Calculated properties

Calculations on a neutral Cu-on-In antisite in Cu2InAlO4 (P-3m1) (32-atom cell) with B3LYP yield a calculated widest gap near the Fermi level of 1.303 eV, a calculated gap between filled and empty levels of 0.968 eV and a largest spin moment on one atom of 0.876 μB.

In experiments on RbCl (Fm-3m), the volume is 35.63 Å³/atom (diffraction). With PET-OMat-S+D3(BJ) (machine-learned potential), we obtain for B1 rubidium chloride a volume of 35.8 Å³ per atom.

With HSE06, we obtain for a 2D sheet of Sb2STe2 (R3m, #160) (number of layers: 2) a calculated band gap of 0.55 eV.

With PBE, we obtain for CsLiBr2 (P4/nmm, #129) a volume of 34.7 Å³ per atom.